When orthorhombic Ir₇CdV₈ (space group Fmmm) (two dopants in close proximity) is calculated with hybrid DFT (HSE06) (remark: doubtful: it includes the strain energy of another functional's geometry), the energy change ΔE on forming the pair from isolated defects is 0.512 eV.
When cubic CoRhMgSi(110) surface (space group F4̄3m) (6.2 Å slab) is calculated with DFT-LDA, the electron work function is 4.5 eV.
We ran PET-MAD-S 1.6 (machine-learned potential) on hexagonal HfPo (space group P6₃/mmc) and found that its average volume per atom is 25 Å³ per atom. In the lab, it shows a volume of 23.95 Å³/atom (diffraction).
We ran r2SCAN+SOC on rhombohedral Ti₂CAs(112̄0) surface (space group R3̄m) (7.9 Å slab) and found that its electron work function is 4.3 eV.
We ran r2SCAN+D3(BJ) on oxygen on the nitrogen site in orthorhombic Ti₄N (space group Cmmm) (site fraction 1/6) and found that its DOS near E_F (about ±0.4 eV) is 0.710 states/eV per atom.
We ran DFT (r2SCAN) on monoclinic Cu₃Co₃Ni₅ (space group Cm) (remark: doubtful: it includes the strain energy of another functional's geometry) and found that its ΔH_mix relative to Ni₅Cu₆ (C2/m) and Ni₅Co₆ (C2/m) is 49.60 meV/atom.
We ran PBEsol+DMFT on a neutral germanium vacancy defect (site 1 of 4) in orthorhombic FeLa₂Ge₄ (space group Amm2) (periodic cell with 35 atoms) and found that its max. long-lived d moment (PM state) is 1.225 μ_B and its largest instantaneous d-shell moment m_inst is 2.034 μ_B.
When Y substituting for Sn in L12 Pd3Sn (space group Pm-3m) (1 in 8) is calculated with DFT (r2SCAN), the computed ε(lowest unoccupied) − ε(highest occupied) is 0.000 eV.
We ran hybrid DFT (HSE06) on rhombohedral Al₂Zn₃Te₆ (space group R3) and found that its computed width of the largest electronic gap close to E_F is 2.433 eV and its computed ε(lowest unoccupied) − ε(highest occupied) is 2.433 eV.
When Se substituting for I (site 2 of 2) in Na5BrI4 (space group I4/mmm) (1 in 12) is calculated with DFT-LDA, the net spin magnetisation per cell is 1 μ_B and the maximum atom-resolved spin moment is 0.722 μ_B.
When monoclinic CaSrBa₂S₄ (space group P2/m) is calculated with DFT (r2SCAN), the formation energy per atom is -2.4 eV atom⁻¹.
When rhombohedral Cu₄Ag₃(112̄0) surface (space group R3̄m) (5.5 Å slab) is calculated with DFT (r2SCAN), the mean nearest-neighbour distance is 2.524 Å, the vertical distance between the film's topmost and bottommost nuclei is 4.462 Å and the shortest interatomic distance is 2.408 Å.
When a neutral copper antisite on the arsenic site (site 2 of 3) in tetragonal Cu₆Sr₂As₅ (space group I4/mmm) (26-atom supercell, elemental reference states) is calculated with DFT (PBEsol), the formation energy E_f is 0.7 eV.
We ran DFT (r2SCAN) on the (10-10) surface of LuIrSn (space group P-62m) (19.3 Å film) and found that its electron work function is 3.8 eV.
We ran DD-r2SCANH on In7AlP4As4 (space group Pm) and found that its computed width of the largest electronic gap close to E_F is 1.142 eV and its computed ε(lowest unoccupied) − ε(highest occupied) is 1.142 eV.
When an isolated sheet of As₂Te₃ is calculated with hybrid DFT (HSE06), the conduction band minimum below the vacuum level is 4.2 eV.
We ran r2SCAN+D3(BJ)-ATM on selenium on the arsenic site (site 4 of 5) in monoclinic Ga₄InAs₅ (space group Cm) (site fraction 1/15) and found that its computed width of the largest electronic gap close to E_F is 0.619 eV and its computed ε(lowest unoccupied) − ε(highest occupied) is 0.000 eV. As measured, Ga0.8In0.2As (alloy, F-43m) has a band gap of 1.13 eV (film, 300 K, direct, epitaxial single crystal on (100) GaAs, n = 1e17 to 1e18 cm-3, electroreflectance).
We ran DFT (PBEsol) on rhombohedral AuNi₃C (space group R3̄m) and found that its net spin moment is 0.1 μ_B/atom.
When mercury on the indium site (site 2 of 2) in rhombohedral InY₃O₆ (space group R3̄) (site fraction 1/4) is calculated with DFT (PBEsol), the net spin magnetisation per cell is 1 μ_B and the maximum atom-resolved spin moment is 0.184 μ_B.
When neutral interstitial hydrogen in double perovskite YNaCs₂Cl₆ (30-atom supercell, elemental reference states) is calculated with MACE-MPA-0 (machine-learned potential), the formation energy E_f is 2.5 eV.
When In substituting for Fe (next to 3 Fe and 5 Si) in Fe11Si5 (space group Pm-3m) (9.09% In) is calculated with HSE12s, the DOS near E_F (about ±0.4 eV) is 0.269 states/eV per atom, the electron spin polarization in an energy window around E_F is -33.39 %, the net spin magnetisation per cell is 28.85 μ_B and the maximum atom-resolved spin moment is 3.252 μ_B.
When the (100) surface of ZrIrAs (space group Imm2) (8.3 Å film) is calculated with DFT (PBEsol), the DOS near E_F (about ±0.2 eV) is 0.512 states/eV per atom.
When the (010) surface of CsK2Cl3 (space group Immm) (13.1 Å film) is calculated with DFT (r2SCAN), the ionization potential (IP) is 6.3 eV.
We ran DFT-LDA on cubic Ga₂Pu (space group Fd3̄m) and found that its net spin moment is 1.8 μ_B/atom.
We ran DFT (r2SCAN) on tetragonal Ni₄Co(110) surface (space group I4/m) (11.6 Å slab) and found that its net spin moment is 1.0 μ_B/atom.
We ran PBEsol+DMFT on a neutral hafnium vacancy defect (next to 1 S and 5 Se) in monoclinic VHf₃S₂Se₆ (space group Cm) (periodic cell with 36 atoms) and found that its max. long-lived d moment (PM state) is 1.115 μ_B and its largest instantaneous d-shell moment m_inst is 1.994 μ_B.
We ran DFT (PBEsol) on tetragonal CrP (space group I4₁md) and found that its unit cell dimension a is 3.009 Å, its lattice parameter c is 10.51 Å, its calculated density is 5.790 g/cm3, its mean nearest-neighbour distance is 2.302 Å and its shortest interatomic distance is 2.302 Å. In experiments on CrP (Pnma), the density is 5.49 g/cm³ (X-ray).
We ran SevenNet-0 (machine-learned potential) on neutral interstitial carbon in rhombohedral Pd₆Ba₂SiP (space group R3̄m) (30-atom supercell, elemental reference states) and found that its formation energy E_f is 1.7 eV.
When tetragonal AuV₈ (space group I4/mmm) is calculated with hybrid DFT (HSE06), the computed VBM–CBM gap is 0.0 eV.
We ran DFT (PBEsol) on a neutral hafnium vacancy defect (site 2 of 3) in monoclinic Hf₅YN₆ (space group C2/m) (36-atom supercell, elemental reference states) (remark: doubtful) and found that its formation energy E_f is 2.4 eV.
We ran r2SCAN+SOC on sulfur on the arsenic site (next to 3 Ga and 1 In) in orthorhombic GaInAs₂ (space group Pmm2) (site fraction 1/12) (remark: doubtful) and found that its energy of substitution is 0.3 eV.
We ran hybrid DFT (HSE06) on arsenic on the sulfur site (next to 4 Cd) in orthorhombic ZnCdS₂ (space group Pmm2) (site fraction 1/12) (remark: doubtful) and found that its net spin magnetisation per cell is 0.000 μ_B and its maximum atom-resolved spin moment is 0.000 μ_B.